Simulation summary

## ordered In0.6Ga0.4P [No. 8]
GFN1-xTB (tight binding) results
V/N: 25 Å³/atom

## BaLa2O2 [I4/mmm]
r2SCAN results
V/N: 35 Å³/atom

## TaPt2 [No. 62]
r2SCAN results
V/N: 16 Å³/atom
lab value: TaPt2 (Cmcm): volume 15.90 Å³/atom (diffraction)

## KPbP [No. 186]
PBEsol results
V/N: 31 Å³/atom

## L12 Ni3Fe
PET-OMat-S (machine-learned potential) results
V/N: 11 Å³/atom
lab value: volume 11.14 Å³/atom (diffraction)

## TlSe-type In0.5Ga0.5Te
r2SCAN results
V/N: 31 Å³/atom

## MgCo2AsP [No. 42]
MACE-MPA-0 (machine-learned potential) results
V/N: 14 Å³/atom

## Ba2ScBiO2Te3 [No. 8]
PBEsol results
V/N: 28 Å³/atom

## Fe7GaAl4 [No. 164]
PBEsol results
V/N: 12 Å³/atom

## Sr3Au2Sn2Pb2 [Cm]
HSE06 results
V/N: 30 Å³/atom

## Ca8Rh [No. 225]
r2SCAN+SOC results
V/N: 39 Å³/atom

## Sc6PtSe2 [No. 189]
MACE-MPA-0 (machine-learned potential) results
V/N: 20 Å³/atom

## Zr4PtCu [No. 97]
PBEsol results
V/N: 19 Å³/atom

## BaRh3Zn2 [No. 191]
BEEF-vdW results
V/N: 19 Å³/atom

## V2W2B3C [No. 8]
r2SCAN results
V/N: 10 Å³/atom

## Cs2Na2Tl2BiSb [No. 6]
PBEsol results
V/N: 39 Å³/atom